DFT results

Compound, Space group, System, Method, Result, experiment
PaCl4, I41/amd, -, r2SCAN+rVV10, atomic volume 26.3 Å³ per atom, volume 26.25 Å³/atom (diffraction)
Mg4P6N12Te, "I-43m, no. 217", -, DFT (r2SCAN), F_vib including zero-point energy at 50 K 104 meV/atom; F_vib including zero-point energy at 100 K 103 meV/atom; F_vib including zero-point energy at 200 K 98 meV/atom; F_vib including zero-point energy at 298 K 88 meV/atom; F_vib including zero-point energy at 600 K 27 meV/atom; F_vib including zero-point energy at 1000 K -103 meV/atom, -
Cs2BeSe2, "Cmmm, no. 65", -, r2SCAN+rVV10, frequency of the highest phonon mode 962 cm⁻¹; highest long-wavelength LO phonon frequency ω_LO 962 cm⁻¹; ⟨ω_ph⟩ 158 cm⁻¹; Debye temperature θ_D from the average phonon frequency 302 K; widest gap in the phonon density of states 621 cm⁻¹; ZPE 29.3 meV/atom, -
Ba4Te3S, Pmmm, at 300 K, r2SCAN+rVV10, frequency below which phonons contribute 50% of κ_L in 100 nm grains 56 cm⁻¹; frequency below which phonons contribute 90% of κ_L in 100 nm grains 93 cm⁻¹, -